Calculated properties

nickel silver oxide (NiAg3O6) in No. 65 / r2SCAN / volume 12 Å³ per atom
Mo5Al2C2N in No. 166 / r2SCAN / volume 13 Å³ per atom
In3GaAs2Sb2 in No. 25, +1% uniaxial deformation along [010] / r2SCAN / volume 30 Å³ per atom
CuH4WNTe4 in No. 82 / LDA / volume 19 Å³ per atom
Ge6Si5C3 in No. 8, under 6 GPa pressure / r2SCAN / volume 16 Å³ per atom
Hf-Bi compound Hf5Bi4 in No. 87, +0.8% (001) biaxial strain / MACE-MPA-0 (machine-learned potential) / volume 26 Å³ per atom
potassium ruthenium oxide (KRuO3) in No. 221 / r2SCAN / volume 12 Å³ per atom
titanium vanadium oxide (Ti3VO8) in No. 6 / PET-OMat-S (machine-learned potential) / volume 17 Å³ per atom
Sc3Mn2PtGe3 in Amm2, spins ferromagnetic / vdW-DF2 / volume 18 Å³ per atom
tetrataenite (NiFe), +0.75% uniaxial deformation along [110] / r2SCAN / volume 11 Å³ per atom [experiment: unstrained NiFe (P4/mmm): volume 11.49 Å³/atom (diffraction)]
copper cadmium gallium sulfide (CuCd2GaS4) in No. 121, -1% uniaxial deformation along [001] / PBEsol / volume 21 Å³ per atom
MgYPd4SnPb in No. 12, under 10 GPa pressure / r2SCAN / volume 17 Å³ per atom